Simulation summary

rocksalt NbC in Fm3̄m by r2SCAN+D3 → volume per atom 11.1 Å3/atom [experimental value: volume = 11.16 Å³/atom (diffraction)]
NiPS₃ in C2/m by DFT-r2SCAN → E_f -0.42 eV per atom
chalcopyrite CuAlTe₂ by DFT-r2SCAN → theoretical min. direct gap 1.66 eV [experimental value: band gap = 2.06 eV (chalcopyrite, 300 K)]
wurtzite BeO by revPBE+D3 → E_f -2.65 eV per atom [experimental value: formation enthalpy = -610.9 kJ/mol (298 K)]
rocksalt LuN by DFT-HSE06 → volume per atom 13.5 Å3/atom [experimental value: volume = 13.53 Å³/atom (diffraction)]
C15 NbCr₂ by vdW-DF3-opt2 → lattice parameter a 6.899 Å [experimental value: a = 6.99 Å (MgCu2 type)]
bixbyite In₂O₃ in Ia3̄ by r2SCANh → volume per atom 13.0 Å3/atom [experimental value: volume = 12.94 Å³/atom (diffraction)]
laurite (RuS₂) by BEEF-vdW, with its ensemble's spread → E_f -0.51 eV per atom [experimental value: formation enthalpy = -47 kcal/mol (298 K)]
post-perovskite CaPtO₃ by DFT-r2SCAN → second-order elastic constant C33 336 GPa, second-order elastic constant C44 71.8 GPa, second-order elastic constant C66 93.0 GPa
GdAgGe in P6̄2m by HSE06+D3 → volume per atom 20.0 Å3/atom [experimental value: volume = 20.92 Å³/atom (diffraction)]
chalcopyrite CdSiP₂ by DFT-PBEsol → maximum phonon frequency at Γ with the non-analytical term correction 496 cm-1
spessartine garnet Mn₃Al₂Si₃O₁₂ by DFT-PBE → lattice parameter a 11.728 Å [experimental value: a = 11.621 Å (garnet, 298 K, X-ray diffraction)]
spinel CdCr₂S₄ by DFT-PBE → Cr spin moment 2.72 Bohr magnetons [experimental value: ordered moment = 3 μB (normal cubic spinel, single crystal, for Cr, 2 K, SQUID magnetometry)]
tetragonal scheelite BiVO₄ by r2SCAN+D4 → E_f -2.17 eV per atom
Li₂ZnGe in F4̄3m by BLYP → lattice parameter a 6.281 Å [experimental value: a = 6.14 Å]
spinel LiTi₂O₄ in Fd3̄m by DFT (LDA) → volume per atom 10.1 Å3/atom [experimental value: volume = 10.55 Å³/atom (diffraction)]